First-principles data

We ran r2SCAN+rVV10 on Bi2Ni2S5 (C2/m) and found that its mean atomic volume is 19.8 Å³/atom.
When NaSr7Ti4V4N16 (Cm) (no spin) is calculated with r²SCAN, the mean atomic volume is 14.0 Å³/atom.
When SrY3HfN5 (C2/m) is calculated with r²SCAN, the mean atomic volume is 14.5 Å³/atom.
When SrC3 (Immm) is calculated with r2SCAN+rVV10, the mean atomic volume is 13.8 Å³/atom.
When U3Si (I4/mmm) is calculated with PBEsol, the mean atomic volume is 18.4 Å³/atom. Measurements on U3Si (Pm-3m) find a volume of 20.52 Å³/atom (diffraction).
We ran r²SCAN on Ba2Sr2BeO5 (P21/m) and found that its mean atomic volume is 17.4 Å³/atom.
When CuMoO4 (C2/m) is calculated with r²SCAN, the mean atomic volume is 12.4 Å³/atom. When CuMoO4 (P-1) is measured, the volume is 11.13 Å³/atom (diffraction).
We ran r²SCAN on IrVO4 (I4_1md) and found that its mean atomic volume is 10.3 Å³/atom.
We ran r2SCAN+U+rVV10 on NiNbF8 (P-1) and found that its mean atomic volume is 12.7 Å³/atom.
We ran r²SCAN on AgScMoO5 (I4/mmm) and found that its mean atomic volume is 17.4 Å³/atom.
When Li2RuNbO6 (Pc) is calculated with r²SCAN, the mean atomic volume is 10.1 Å³/atom.
We ran r2SCAN+rVV10 on Cr2SiBi (P-6m2) and found that its mean atomic volume is 19.0 Å³/atom.
When Ca2Ga2TaN5 (P1) (no spin) is calculated with r²SCAN, the mean atomic volume is 12.2 Å³/atom.
We ran r2SCAN+rVV10 on SnSe7 (P1) and found that its mean atomic volume is 27.2 Å³/atom.
When Au2RuSe3 (P2_1) is calculated with r2SCAN+rVV10, the mean atomic volume is 21.1 Å³/atom.
We ran r²SCAN on Mn13Pd7Zn (Imm2) and found that its mean atomic volume is 14.7 Å³/atom.
We ran r2SCAN+rVV10 on Zn2BeSe3 (P3_1) and found that its mean atomic volume is 20.5 Å³/atom.
When Y3ScSi3 (Cmcm) is calculated with r²SCAN, the mean atomic volume is 22.2 Å³/atom.
When SnSi5 (P2/m) is calculated with r²SCAN, the mean atomic volume is 22.0 Å³/atom.
When KNbMoO6 (P4bm) is calculated with PBEsol, the mean atomic volume is 13.6 Å³/atom.
When VWSi2 (P2_1) is calculated with r²SCAN, the mean atomic volume is 13.8 Å³/atom.
We ran r2SCAN+U on CaFe4V2O12 (P6_3/mmc) and found that its mean atomic volume is 12.4 Å³/atom.
When Mo9Ge (P4/n) is calculated with r²SCAN, the mean atomic volume is 15.5 Å³/atom.
When Ge3Se4 (P212121) is calculated with r2SCAN+rVV10, the mean atomic volume is 25.9 Å³/atom.
When Na2CdSiO4 (I-42m) is calculated with r²SCAN, the mean atomic volume is 13.5 Å³/atom.
We ran r²SCAN on Ca2FeNbO6 (P1) and found that its mean atomic volume is 11.7 Å³/atom.
We ran r2SCAN+rVV10 on AlNO4 (P-1) and found that its mean atomic volume is 11.3 Å³/atom.
We ran PBEsol on C14 ZrAl2 (P6_3/mmc) and found that its mean atomic volume is 17.3 Å³/atom.
We ran r²SCAN on TiMo2Fe2Ru4Zn2Sb (I4/mmm) and found that its mean atomic volume is 14.0 Å³/atom.
We ran r2SCAN+rVV10 on MgCo2P2 (I4/mmm) and found that its mean atomic volume is 12.6 Å³/atom.
When Na2Pb (Cmcm) is calculated with r²SCAN, the mean atomic volume is 28.2 Å³/atom.
When Nd2PdPb (C2/c) is calculated with r²SCAN, the mean atomic volume is 28.4 Å³/atom.